Compound & Symmetry & Method & Remark & Result & expt. \\
\hline
tetragonal TaNi₁₅Cu₄ & P4/mmm & r2SCAN & the magnetic order is undecided & largest atom-resolved magnetic moment 0.64 Bohr magnetons; spontaneous magnetization 0.34 T; magnitude of the spin polarisation P at the Fermi energy 56 %; E(lowest non-FM order) − E(FM) 0.0 meV per magnetic atom & - \\
Gd2MoO6 & C2/c & r2SCAN+U+rVV10 & the magnetic order is undecided & largest atom-resolved magnetic moment 6.84 Bohr magnetons; spontaneous magnetization 0.00 T; E(lowest non-FM order) − E(FM) -2 meV per magnetic atom & - \\
rhombohedral Sc₃S₂ & R-3m & r2SCAN & - & largest atom-resolved magnetic moment 0.24 Bohr magnetons; spontaneous magnetization 0.10 T; magnitude of the spin polarisation P at the Fermi energy 37 %; E(lowest non-FM order) − E(FM) 6 meV per magnetic atom & - \\
tetragonal Mg₂CoIr₅B₂ & P4/mbm & r2SCAN & - & largest atom-resolved magnetic moment 2.30 Bohr magnetons; spontaneous magnetization 0.00 T; magnitude of the spin polarisation P at the Fermi energy 0.00 %; E(lowest non-FM order) − E(FM) -22 meV per magnetic atom & - \\
orthorhombic Sc₃Mn₄Al₄ & Immm & r2SCAN & - & largest atom-resolved magnetic moment 3.59 Bohr magnetons; spontaneous magnetization 0.00 T; magnitude of the spin polarisation P at the Fermi energy 0.00 %; E(lowest non-FM order) − E(FM) -82 meV per magnetic atom & - \\
monoclinic Gd₂W₄O₁₅ & P2₁/c & r2SCAN+rVV10 & the magnetic order is undecided & largest atom-resolved magnetic moment 6.86 Bohr magnetons; spontaneous magnetization 0.00 T; E(lowest non-FM order) − E(FM) 0.0 meV per magnetic atom & - \\
cubic Ni₆GeO₈ & Fm-3m & r2SCAN+U & - & largest atom-resolved magnetic moment 1.67 Bohr magnetons; spontaneous magnetization 0.00 T; E(lowest non-FM order) − E(FM) -99 meV per magnetic atom & - \\
monoclinic Sr₂MnMoO₆ & - & r2SCAN & - & largest atom-resolved magnetic moment 4.01 Bohr magnetons; spontaneous magnetization 0.00 T; E(lowest non-FM order) − E(FM) -36 meV per magnetic atom & ordered moment = 4.17 μB (for Mn, 1.8 K, neutron powder diffraction) \\
orthorhombic NdMnO₃ & Pnma & r2SCAN & 4f moments left out & largest atom-resolved magnetic moment 3.39 Bohr magnetons; spontaneous magnetization 0.79 T; magnitude of the spin polarisation P at the Fermi energy 100 %; E(lowest non-FM order) − E(FM) 12 meV per magnetic atom & ordered moment = 3.22 μB (for Mn, 1.5 K, neutron powder diffraction) \\
Ca5Y3Mn3Ti5O24 & P1 & r2SCAN+U & the magnetic order is undecided & largest atom-resolved magnetic moment 3.36 Bohr magnetons; spontaneous magnetization 0.31 T; E(lowest non-FM order) − E(FM) 0.0 meV per magnetic atom & - \\
monoclinic Pb₂V₃O₉ & Cc & r2SCAN+U & - & largest atom-resolved magnetic moment 0.71 Bohr magnetons; spontaneous magnetization 0.00 T; E(lowest non-FM order) − E(FM) -1 meV per magnetic atom & - \\
monoclinic ordered GdTa₀.₁₂₅Nb₀.₈₇₅O₄ & C2 & r2SCAN & the magnetic order is undecided & largest atom-resolved magnetic moment 6.88 Bohr magnetons; spontaneous magnetization 0.00 T; E(lowest non-FM order) − E(FM) -1 meV per magnetic atom & - \\
MgCoAl4 & Cmcm & r2SCAN & - & largest atom-resolved magnetic moment 0.57 Bohr magnetons; spontaneous magnetization 0.00 T; magnitude of the spin polarisation P at the Fermi energy 0.00 %; E(lowest non-FM order) − E(FM) -5 meV per magnetic atom & - \\
monoclinic MnSn₂Br₆ & C2/m & r2SCAN+rVV10 & the magnetic order is undecided & largest atom-resolved magnetic moment 4.47 Bohr magnetons; spontaneous magnetization 0.22 T; E(lowest non-FM order) − E(FM) -4 meV per magnetic atom & - \\
orthorhombic BaNpO₄ & Pbcm & HSE06 & - & largest atom-resolved magnetic moment 0.88 Bohr magnetons; spontaneous magnetization 0.00 T; E(lowest non-FM order) − E(FM) -3 meV per magnetic atom & - \\
tau-Nb₂Co₂₁B₆ & - & r2SCAN & - & largest atom-resolved magnetic moment 2.10 Bohr magnetons; spontaneous magnetization 1.02 T; magnitude of the spin polarisation P at the Fermi energy 39 %; E(lowest non-FM order) − E(FM) 18 meV per magnetic atom & - \\